Relaxed structures from a DFT study of vanadium (V, which isn't a vacancy) on Ba's site in BaTiO3 (P4mm)

They can include metastable forms and reference structures, such as a clean host or a free molecule. Learned potentials proposed many of the starting structures, and made any amorphous part.

A periodic cell (Ba25O78Ti26V, charge +2, atomic moments summing to 0.9 μB), relaxed in r2SCAN with forces of up to 0.10 eV/Å left:
130
Lattice="11.9159 3.972 0 0 11.9159 -4.1134 3.972 0 12.3402" pbc="T T T"
O 5.968 13.891 -4.005
Ti 5.924 9.922 -2.151
Ti 1.915 10.005 -2.196
Ti 9.908 9.998 -2.155
Ti 9.962 13.974 -2.2
O 0.02 5.934 -2.003
O 1.991 7.906 -2.012
O 5.978 7.904 -1.999
O 4 9.909 -2.011
O 7.983 9.893 -2.006
O 2.013 11.904 -1.984
O 5.98 11.895 -2.009
O 9.951 11.884 -2.015
O 7.961 13.895 -2.013
O 11.923 13.867 -1.983
Ba 3.988 3.973 0.011
Ba 7.955 3.964 0.007
Ba 3.965 7.94 -0.028
Ba 7.943 7.941 -0.012
Ba 11.92 7.927 0
Ba 3.982 11.902 -0.047
Ba 7.959 11.917 -0.038
Ba 11.913 11.905 -0.016
O 2.006 1.984 0.107
O 1.992 5.946 0.105
O 5.967 5.95 0.113
O 9.928 5.958 0.109
O 1.98 9.922 0.11
O 5.973 9.915 0.105
O 9.937 9.918 0.107
O 9.941 13.904 0.128
Ti 1.948 1.943 1.915
Ti 2.001 5.921 1.946
Ti 9.989 5.911 1.915
Ti 1.978 9.89 1.933
Ti 5.973 9.9 1.936
Ti 9.942 9.898 1.947
Ti 5.96 1.977 1.951
Ti 5.991 5.944 1.955
Ti 9.937 13.88 1.952
O 3.987 1.969 2.099
O 1.986 3.975 2.098
O 5.966 3.969 2.103
O 9.917 3.967 2.129
O 3.968 5.962 2.11
O 7.94 5.95 2.105
O 11.922 5.977 2.128
O 9.939 7.949 2.102
O 1.988 7.957 2.113
O 5.965 7.951 2.114
O 3.979 9.927 2.091
O 7.944 9.927 2.111
O 11.918 9.93 2.105
O 5.97 11.926 2.093
O 9.929 11.928 2.113
O 11.923 13.91 2.122
Ba 3.976 11.907 3.922
Ba 3.972 3.948 4.06
Ba 7.955 3.964 4.082
Ba 11.912 3.97 4.078
Ba 3.98 7.926 4.063
Ba 7.976 7.92 4.069
Ba 11.922 7.94 4.081
Ba 7.964 11.904 4.063
Ba 11.921 11.895 4.059
O 1.982 1.985 4.232
O 5.971 1.984 4.219
O 5.958 5.957 4.24
O 9.94 5.958 4.249
O 9.935 9.936 4.244
O 13.91 9.931 4.248
O 5.931 9.96 4.276
O 9.936 13.898 4.255
O 13.939 13.937 4.29
Ti 5.972 1.953 6.045
Ti 5.972 5.887 6.074
Ti 9.937 5.943 6.076
Ti 13.896 5.921 6.051
Ti 6.062 9.825 6.101
Ti 10.001 9.922 6.082
Ti 13.949 9.855 6.083
Ti 13.823 13.796 6.107
Ti 9.939 13.892 6.083
O 3.98 1.998 6.207
O 7.939 1.999 6.233
O 5.96 3.982 6.228
O 9.933 3.991 6.237
O 13.899 3.985 6.209
O 3.971 5.96 6.234
O 7.93 5.979 6.229
O 11.923 5.978 6.236
O 5.911 7.978 6.233
O 9.921 7.973 6.234
O 13.904 7.959 6.234
O 7.911 9.986 6.231
O 11.92 9.955 6.227
O 9.955 11.932 6.238
O 13.956 11.958 6.234
O 11.954 13.944 6.23
O 3.975 10.157 6.392
O 5.725 11.9 6.406
V 3.98 11.905 7.022
Ba 3.974 3.966 8.194
Ba 7.953 3.976 8.187
Ba 11.909 3.972 8.185
Ba 7.952 7.932 8.218
Ba 11.906 7.947 8.202
Ba 3.975 7.958 8.225
Ba 7.945 11.902 8.236
Ba 11.91 11.899 8.237
O 5.958 5.944 8.349
O 5.967 9.914 8.338
O 9.938 9.916 8.344
O 13.915 9.92 8.339
O 13.9 13.889 8.333
O 5.932 1.939 8.4
O 9.934 5.947 8.36
O 13.943 5.912 8.396
Ti 6.052 2.069 10.224
Ti 9.86 5.946 10.199
Ti 5.91 6.029 10.192
Ti 13.809 6.041 10.221
O 7.927 1.923 10.345
O 5.918 3.903 10.346
O 7.955 5.921 10.339
O 11.959 5.884 10.345
O 13.964 7.882 10.342
O 9.92 3.939 10.353
O 3.985 1.735 10.511
O 14.151 3.961 10.524

A periodic cell (Ba11O36Ti12V, charge +2, atomic moments summing to 0.9 μB), relaxed in r2SCAN with forces of up to 0.30 eV/Å left:
60
Lattice="-3.972 -7.944 -4.1134 3.972 -7.944 4.1134 -7.944 3.972 4.1134" pbc="T T T"
O -4.152 -7.813 -3.733
O -1.965 -7.96 -1.965
O -1.995 -12.011 -1.946
O -6.074 -7.92 -1.948
O -4.023 -5.893 -1.907
Ti -5.932 -5.954 -1.723
Ba -0.068 -3.921 -0.061
Ba -0.059 -11.97 0.009
Ba -3.982 -7.957 -0.005
Ba -0.07 -7.943 -0.025
Ba -8.045 -3.963 -0.003
Ba -3.993 -3.948 0.027
O -2.026 -9.945 0.127
O -9.91 -6.031 0.131
O -6.019 -5.954 0.076
O -1.989 -5.964 0.119
O -5.986 -2.008 0.066
O -2.072 -2.001 0.059
O -5.992 -9.941 0.162
Ti -10.061 -5.891 1.917
Ti -2.063 -5.912 1.941
Ti -10.007 -2.072 1.911
Ti -6.014 -1.991 1.913
Ti -1.968 -1.857 1.869
O -2.033 -12.018 2.016
Ti 1.898 -9.999 2.007
Ti -5.946 -9.883 1.986
Ti -2.03 -9.896 1.958
O 1.978 -11.852 2.088
O -4.025 -9.976 2.115
O -0.007 -9.923 2.077
O -6.016 -7.957 2.11
O -2.016 -7.997 2.108
O -7.946 -5.98 2.12
O -3.981 -5.98 2.083
O -6.003 -3.994 2.081
O -1.995 -3.998 2.077
O -7.985 -1.985 2.074
O -4.016 -1.971 2.069
O -0.037 -2.046 2.144
O -6.023 0.024 2.069
O 2.065 -7.903 2.153
Ti -6.082 -5.951 2.173
O 0.044 -6.011 2.162
Ba -3.968 -3.948 3.907
Ba -0.017 -7.955 4.086
Ba -3.995 -7.939 4.096
Ba -0.065 -3.944 4.084
O -6.009 -1.977 4.108
Ba -4.02 -0.027 4.115
O -5.969 -9.864 4.233
O -5.987 -5.946 4.154
O -2.022 -5.935 4.235
Ti -6.055 -1.943 5.89
Ti -1.955 -6.004 6.063
O -0.023 -5.947 6.146
O -4.022 -5.806 6.272
O -2.165 -3.97 6.314
O -4.05 -2.105 6.279
V -4.04 -3.947 7.023

A periodic cell (Ba11O36Ti12V, charge +3), relaxed in HSE06 with forces of up to 0.13 eV/Å left:
60
Lattice="-3.972 -7.944 -4.1134 3.972 -7.944 4.1134 -7.944 3.972 4.1134" pbc="T T T"
O -4.086 -7.875 -3.864
Ti -2.144 -9.861 -2.213
O -1.963 -7.968 -1.974
O -1.978 -12.028 -1.935
O -4.021 -5.914 -1.912
Ti -5.902 -5.936 -1.711
Ba -0.084 -3.908 -0.075
Ba -0.065 -11.977 0.007
Ba -3.976 -7.948 -0.014
Ba -0.086 -7.926 -0.041
Ba -8.048 -3.962 -0.011
Ba -3.986 -3.937 0.023
O -6.007 -5.957 0.072
O -1.991 -5.965 0.14
O -5.995 -2.015 0.104
O -2.088 -1.999 0.103
O -6.003 -9.94 0.2
O -2.03 -9.95 0.152
O -9.9 -6.048 0.167
Ti 1.859 -10.022 1.947
Ti -2.037 -9.877 1.935
Ti -2.084 -5.894 1.925
Ti -9.988 -2.09 1.903
Ti -6.021 -1.994 1.903
Ti -1.979 -1.834 1.854
O -2.028 -12.045 2.02
Ti -5.916 -9.839 1.974
O 1.989 -11.819 2.084
O -4.037 -9.991 2.119
O 0.003 -9.912 2.074
O -6.022 -7.97 2.12
O -2.024 -8.027 2.111
O -7.912 -5.977 2.13
O -3.962 -5.984 2.091
Ti -6.104 -5.921 2.147
O -6.001 -4.005 2.084
O -1.992 -4.016 2.08
O -7.985 -1.991 2.088
O -4.035 -1.963 2.077
O -0.035 -2.043 2.141
O -6.047 0.041 2.067
O -2.091 0.034 2.13
O 2.125 -7.89 2.214
O 0.062 -6.03 2.164
Ba -3.961 -3.941 3.861
Ba -0.029 -7.961 4.072
Ba -3.99 -7.941 4.082
Ba -0.068 -3.943 4.065
O -6.01 -1.977 4.138
Ba -4.016 -0.023 4.089
O -5.987 -5.938 4.169
O -5.96 -9.858 4.275
O -2.028 -5.93 4.268
Ti -6.08 -1.921 5.894
Ti -1.915 -6.035 6.048
O -0.049 -5.942 6.164
O -4.039 -5.735 6.321
O -4.052 -2.164 6.342
O -2.235 -3.961 6.362
V -4.029 -3.959 6.936

A periodic cell (Ba11O36Ti12V, charge +2, net moment 1 μB), relaxed in HSE06 with forces of up to 0.18 eV/Å left:
60
Lattice="-3.972 -7.944 -4.1134 3.972 -7.944 4.1134 -7.944 3.972 4.1134" pbc="T T T"
Ti -5.846 -6.038 -2.208
O -1.941 -11.956 -1.989
O -3.952 -9.958 -1.985
O -5.978 -7.923 -1.983
O -1.952 -7.945 -1.994
O -7.988 -5.915 -1.993
O -3.955 -5.92 -1.992
O -1.937 -3.921 -2.001
Ba -3.974 -7.941 -0.07
Ba -0.026 -11.928 -0.025
Ba -7.951 -3.989 -0.028
Ba -3.989 -3.991 -0.029
Ba -0.031 -3.974 -0.03
O -9.913 -5.99 0.143
O -1.986 -5.973 0.136
O -5.968 -1.972 0.142
O -2.004 -2 0.12
O -2.008 -13.877 0.15
O -5.984 -9.951 0.224
O -1.994 -9.922 0.162
O -5.967 -5.974 0.155
Ti -1.992 -9.969 1.941
Ti -2.064 -6 1.92
Ti -10.021 -5.881 1.895
Ti -6.045 -5.934 1.935
Ti -9.947 -2.073 1.9
Ti -5.992 -2.016 1.923
Ti -1.971 -1.969 1.876
Ti 1.893 -10.038 1.966
Ti -5.866 -9.83 1.997
Ti 1.879 -5.851 1.974
O -1.963 -11.863 2.125
O -4.003 -9.969 2.129
O 0.04 -9.876 2.112
O -6.003 -7.981 2.14
O -1.993 -7.934 2.132
O -7.908 -5.956 2.122
O -3.952 -5.973 2.101
O 0.051 -6.005 2.122
O -5.954 -3.968 2.086
O -1.963 -3.966 2.093
O -7.926 -1.99 2.119
O -3.972 -1.96 2.089
O -6.006 0.039 2.123
O -7.935 -10.17 2.302
Ba -3.957 -3.955 3.885
Ba 0.012 -7.953 4.088
Ba -3.958 -7.928 4.086
Ba -7.959 -3.97 4.068
Ba -0.014 -3.967 4.07
Ba -3.97 -0.013 4.069
O -5.921 -9.902 4.261
O -5.922 -5.921 4.293
O -2.009 -5.92 4.311
O -5.923 -2.014 4.299
Ti -1.872 -6.053 6.097
O -3.976 -5.714 6.401
O -5.713 -3.966 6.404
O -2.227 -3.973 6.412
V -3.98 -3.977 6.973

A periodic cell (Ba11O36Ti12V, charge +1, net moment 2 μB), relaxed in HSE06 with forces of up to 0.19 eV/Å left:
60
Lattice="-3.972 -7.944 -4.1134 3.972 -7.944 4.1134 -7.944 3.972 4.1134" pbc="T T T"
Ti -5.863 -6.029 -2.188
O -1.937 -11.952 -1.978
O -1.944 -7.943 -1.957
O -7.975 -5.925 -1.985
O -3.949 -5.923 -1.959
O -1.935 -3.926 -1.989
O -3.944 -9.955 -1.948
O -5.971 -7.926 -1.947
Ba -3.974 -7.939 -0.04
Ba -7.954 -3.986 -0.028
Ba -3.979 -3.976 -0.021
O -1.974 -1.982 0.142
O -1.979 -13.892 0.167
O -5.966 -9.943 0.199
O -1.982 -9.928 0.172
O -9.922 -5.965 0.157
O -5.958 -5.968 0.167
O -1.974 -5.968 0.151
O -5.956 -1.973 0.153
Ti -2.041 -5.981 1.939
Ti -10.016 -5.891 1.915
Ti -6.033 -5.942 1.95
Ti -9.959 -2.06 1.919
Ti -5.989 -2.007 1.94
Ti -1.967 -1.957 1.901
Ti -1.985 -9.963 1.956
Ti -5.903 -9.871 1.978
O -1.96 -11.88 2.131
O -3.991 -9.963 2.135
O 0.046 -9.889 2.123
O -5.983 -7.979 2.143
O -1.985 -7.944 2.138
O -7.906 -5.952 2.131
O -3.94 -5.972 2.114
O 0.061 -6 2.13
O -5.941 -3.967 2.108
O -1.96 -3.972 2.108
O -7.917 -1.99 2.125
O -3.951 -1.965 2.103
O -5.987 0.034 2.129
O -6.129 -11.917 2.258
O -7.926 -10.113 2.259
Ba -3.957 -3.961 3.946
Ba -7.951 -7.968 4.087
Ba -3.962 -7.935 4.092
Ba 0.039 -7.947 4.082
Ba -7.938 -3.968 4.093
Ba -0.005 -3.982 4.077
Ba -7.957 0.017 4.091
Ba -3.978 -0.003 4.084
O -5.934 -9.923 4.275
O -5.927 -5.938 4.273
O -1.989 -5.938 4.288
O -5.924 -1.999 4.278
Ti -6.007 -6.028 6.067
Ti -1.903 -6.02 6.079
Ti -6.024 -1.917 6.073
O -3.964 -5.777 6.355
O -5.76 -3.967 6.357
V -3.971 -3.98 7.096

A periodic cell (Ba11O36Ti12V, net moment 3 μB), relaxed in HSE06 with forces of up to 0.15 eV/Å left:
60
Lattice="-3.972 -7.944 -4.1134 3.972 -7.944 4.1134 -7.944 3.972 4.1134" pbc="T T T"
Ti -2.117 -6.034 -2.152
Ti -2.159 -9.898 -2.132
Ti -5.929 -6.022 -2.129
O -2.023 -11.837 -1.988
O -6 -7.879 -1.882
O -1.974 -7.898 -1.897
O -8.015 -5.895 -1.919
O -3.991 -5.919 -1.916
O -2.017 -3.942 -1.946
O -3.966 -9.891 -1.797
Ba -0.077 -11.9 0.008
Ba -0.057 -7.947 0.019
Ba -8.034 -3.984 -0.002
Ba -4.007 -3.973 0.036
Ba -0.038 -4.027 0.007
Ba -4.032 -7.944 0.07
O -2.023 -13.856 0.215
O -5.995 -9.931 0.247
O -1.988 -9.907 0.225
O -1.997 -5.957 0.201
O -5.966 -5.931 0.203
O -10.19 -5.824 0.166
O -5.969 -1.971 0.175
O -1.75 -1.839 0.165
Ti -6.114 -9.953 2.048
Ti -2.095 -9.973 2.029
Ti -6.077 -5.977 2
Ti -2.06 -5.997 2.006
Ti -6.051 -2.028 1.972
Ti -1.99 -1.972 1.969
O -7.946 -5.918 2.101
O -1.92 -3.915 2.124
O -7.907 -1.968 2.145
O -3.871 -1.967 2.082
O -1.967 -11.865 2.189
O -3.965 -9.954 2.184
O 0.074 -9.865 2.206
O -7.943 -9.772 2.158
O -5.954 -7.886 2.191
O -1.989 -7.907 2.19
O 0.09 -6.007 2.161
O -3.917 -5.919 2.174
O -5.948 -3.924 2.164
O -5.925 0.026 2.171
Ba 0.041 -7.955 4.113
Ba -4.01 -7.941 4.123
Ba -3.983 -3.968 4.089
Ba -0.018 -3.97 4.125
Ba -4.004 -0.002 4.127
O -5.983 -9.898 4.303
O -6.003 -5.924 4.276
O -1.955 -5.932 4.282
O -5.934 -2.001 4.306
Ti -6.031 -6.034 6.083
Ti -1.954 -6.029 6.079
Ti -5.981 -2.017 6.118
O -3.969 -6.024 6.215
O -2.23 -3.951 6.374
O -5.713 -3.938 6.372
V -3.987 -4.556 7.571

A periodic cell (Ba11O36Ti12V, charge +3), relaxed in DD-RSH-CAM with forces of up to 0.16 eV/Å left:
60
Lattice="-3.972 -7.944 -4.1134 3.972 -7.944 4.1134 -7.944 3.972 4.1134" pbc="T T T"
O -4.097 -7.871 -3.889
Ti -2.156 -9.852 -2.219
O -1.968 -7.967 -1.977
O -6.059 -7.909 -1.976
O -4.019 -5.915 -1.903
Ti -5.894 -5.94 -1.694
Ba -0.095 -3.904 -0.079
Ba -0.07 -11.976 -0.001
Ba -3.976 -7.947 -0.004
Ba -0.085 -7.928 -0.049
Ba -8.047 -3.962 -0.01
Ba -3.982 -3.933 0.026
O -6.001 -5.962 0.083
O -1.989 -5.97 0.145
O -5.994 -2.012 0.117
O -2.092 -1.992 0.107
O -2.035 -9.954 0.168
O -5.995 -9.94 0.216
O -9.908 -6.048 0.172
Ti -1.982 -1.823 1.845
Ti 1.857 -10.016 1.927
Ti -2.036 -9.874 1.943
Ti -2.081 -5.892 1.922
Ti -9.993 -2.092 1.905
Ti -6.026 -1.994 1.911
O -2.024 -12.063 2.031
Ti -5.91 -9.839 1.981
O 1.984 -11.807 2.078
O -4.034 -9.991 2.127
O 0.003 -9.912 2.072
O -6.021 -7.974 2.125
O -2.02 -8.034 2.109
O -7.905 -5.975 2.127
O -3.947 -5.983 2.093
Ti -6.106 -5.922 2.138
O -5.996 -4.007 2.085
O -1.988 -4.025 2.078
O -7.987 -1.993 2.084
O -4.028 -1.963 2.079
O -0.036 -2.036 2.137
O -6.05 0.042 2.07
O 0.072 -6.037 2.152
O 1.992 -4.091 2.166
Ba -3.951 -3.942 3.85
Ba -0.032 -7.964 4.073
Ba -3.99 -7.936 4.082
Ba -0.072 -3.943 4.064
O -6.009 -1.975 4.128
Ba -4.015 -0.025 4.09
O -5.992 -5.938 4.163
O -5.964 -9.858 4.285
O -2.017 -5.932 4.281
Ti -6.08 -1.921 5.878
Ti -1.912 -6.037 6.053
O -0.057 -5.947 6.185
O -4.048 -5.721 6.316
O -5.81 -3.914 6.309
O -4.053 -2.174 6.33
O -2.249 -3.961 6.363
V -4.032 -3.955 6.926

A periodic cell (Ba11O36Ti12V, charge +2, net moment 1 μB), relaxed in DD-RSH-CAM with forces of up to 0.15 eV/Å left:
60
Lattice="-3.972 -7.944 -4.1134 3.972 -7.944 4.1134 -7.944 3.972 4.1134" pbc="T T T"
Ti -5.846 -6.044 -2.218
O -1.946 -11.957 -1.988
O -3.952 -9.957 -1.986
O -5.977 -7.924 -1.982
O -1.952 -7.945 -1.997
O -7.991 -5.922 -1.987
O -3.956 -5.926 -1.993
O -1.941 -3.917 -2.004
Ba -3.977 -7.946 -0.069
Ba -0.028 -11.928 -0.025
Ba -7.942 -3.991 -0.031
Ba -3.994 -3.994 -0.034
Ba -0.032 -3.974 -0.029
O -9.913 -5.989 0.144
O -1.988 -5.976 0.14
O -5.966 -1.968 0.148
O -2.005 -2 0.113
O -2.005 -13.875 0.15
O -5.982 -9.951 0.242
O -1.997 -9.922 0.172
O -5.965 -5.978 0.162
Ti -1.993 -9.971 1.942
Ti -2.063 -6.004 1.916
Ti -10.028 -5.884 1.889
Ti -6.046 -5.934 1.931
Ti -9.95 -2.074 1.895
Ti -5.993 -2.014 1.918
Ti -1.972 -1.969 1.859
Ti 1.891 -10.035 1.965
Ti -5.866 -9.827 2.001
Ti 1.878 -5.853 1.972
O -1.963 -11.861 2.12
O -4.003 -9.962 2.138
O 0.038 -9.88 2.111
O -5.998 -7.979 2.146
O -1.993 -7.929 2.132
O -7.905 -5.953 2.118
O -3.946 -5.969 2.1
O 0.053 -5.998 2.121
O -5.953 -3.966 2.085
O -1.966 -3.959 2.087
O -7.925 -1.993 2.114
O -3.967 -1.963 2.085
O -6.002 0.039 2.124
Ba -3.952 -3.953 3.874
Ba -3.954 -7.92 4.089
Ba 0.019 -7.948 4.087
Ba -7.957 -3.973 4.072
Ba -0.022 -3.967 4.072
Ba -3.967 -0.022 4.071
O -5.919 -9.904 4.263
O -5.923 -5.921 4.302
O -2.01 -5.921 4.325
O -5.923 -2.015 4.308
Ti -1.872 -6.052 6.099
O -3.978 -5.706 6.399
O -5.704 -3.963 6.4
O -2.234 -3.973 6.417
O -3.962 -2.233 6.417
V -3.981 -3.976 6.959

A periodic cell (Ba11O36Ti12V, charge +1, net moment 2 μB), relaxed in DD-RSH-CAM with forces of up to 0.17 eV/Å left:
60
Lattice="-3.972 -7.944 -4.1134 3.972 -7.944 4.1134 -7.944 3.972 4.1134" pbc="T T T"
Ti -5.863 -6.026 -2.189
O -1.943 -11.955 -1.986
O -3.942 -9.952 -1.961
O -5.967 -7.923 -1.958
O -1.951 -7.944 -1.966
O -7.979 -5.929 -1.985
O -3.95 -5.928 -1.964
O -1.943 -3.924 -1.993
Ba -3.97 -7.943 -0.035
Ba -7.957 -3.988 -0.033
Ba -3.974 -3.976 -0.018
O -1.974 -1.978 0.149
O -1.981 -13.896 0.175
O -5.961 -9.94 0.217
O -1.984 -9.926 0.182
O -9.926 -5.968 0.167
O -5.955 -5.97 0.177
O -1.974 -5.97 0.159
O -5.957 -1.974 0.159
Ti -2.041 -5.982 1.938
Ti -10.016 -5.89 1.917
Ti -9.96 -2.063 1.921
Ti -5.992 -2.007 1.937
Ti -1.968 -1.956 1.901
Ti -1.987 -9.961 1.955
Ti -5.901 -9.868 1.988
Ti -6.031 -5.941 1.952
O -1.957 -11.875 2.136
O -3.99 -9.962 2.138
O 0.047 -9.888 2.122
O -5.983 -7.978 2.143
O -1.982 -7.939 2.138
O -7.897 -5.953 2.125
O -3.932 -5.969 2.117
O 0.066 -6 2.125
O -5.941 -3.966 2.106
O -1.952 -3.97 2.109
O -7.914 -1.992 2.12
O -3.948 -1.964 2.103
O -5.989 0.034 2.126
O -6.124 -11.918 2.255
O -7.923 -10.109 2.257
Ba -3.953 -3.958 3.939
Ba -7.961 -7.966 4.083
Ba -3.965 -7.936 4.088
Ba 0.031 -7.948 4.081
Ba -7.949 -3.971 4.082
Ba 0.006 -3.978 4.076
Ba -7.966 0.013 4.079
Ba -3.977 -0.005 4.077
O -5.937 -9.924 4.286
O -5.932 -5.937 4.283
O -1.985 -5.938 4.3
O -5.927 -1.999 4.286
Ti -6.009 -6.031 6.07
Ti -1.903 -6.022 6.084
Ti -6.023 -1.916 6.074
O -3.966 -5.781 6.352
O -5.765 -3.968 6.356
V -3.967 -3.979 7.072

A periodic cell (Ba11O36Ti12V, net moment 3 μB), relaxed in DD-RSH-CAM with forces of up to 0.14 eV/Å left:
60
Lattice="-3.972 -7.944 -4.1134 3.972 -7.944 4.1134 -7.944 3.972 4.1134" pbc="T T T"
Ti -2.124 -6.046 -2.156
Ti -2.165 -9.907 -2.133
Ti -5.919 -6.028 -2.13
O -2.025 -11.812 -1.986
O -2.008 -3.941 -1.955
O -5.995 -7.869 -1.895
O -1.976 -7.888 -1.907
O -8.015 -5.895 -1.921
O -3.984 -5.917 -1.921
O -3.968 -9.884 -1.815
Ba -0.079 -11.905 0.012
Ba -0.063 -7.954 0.023
Ba -8.037 -3.992 0.002
Ba -4.01 -3.976 0.034
Ba -0.039 -4.027 0.002
Ba -4.037 -7.949 0.063
O -2.02 -13.857 0.225
O -1.991 -9.908 0.239
O -1.991 -5.954 0.201
O -5.965 -5.931 0.208
O -10.182 -5.823 0.175
O -5.969 -1.971 0.175
O -1.761 -1.843 0.167
O -5.999 -9.929 0.273
Ti -2.104 -9.98 2.037
Ti -6.084 -5.989 2.001
Ti -2.063 -6.007 2.002
Ti -6.053 -2.039 1.969
Ti -1.993 -1.978 1.961
Ti -6.124 -9.963 2.062
O -7.932 -5.913 2.113
O -1.926 -3.899 2.12
O -7.896 -1.971 2.139
O -3.864 -1.966 2.086
O -1.972 -11.861 2.19
O -3.956 -9.943 2.196
O 0.088 -9.869 2.201
O -7.948 -9.782 2.166
O -5.954 -7.877 2.194
O -1.986 -7.898 2.187
O 0.099 -5.996 2.159
O -3.901 -5.917 2.17
O -5.946 -3.917 2.159
O -5.933 0.032 2.164
Ba 0.039 -7.959 4.111
Ba -4.016 -7.943 4.122
Ba -3.986 -3.972 4.082
Ba -0.026 -3.966 4.125
Ba -4 -0.01 4.127
O -5.989 -9.91 4.305
O -5.995 -5.926 4.274
O -1.96 -5.929 4.282
O -5.937 -1.998 4.314
Ti -6.024 -6.043 6.078
Ti -1.955 -6.04 6.071
Ti -5.982 -2.03 6.12
O -3.966 -6.017 6.215
O -5.722 -3.92 6.368
O -2.228 -3.937 6.379
V -3.989 -4.547 7.572
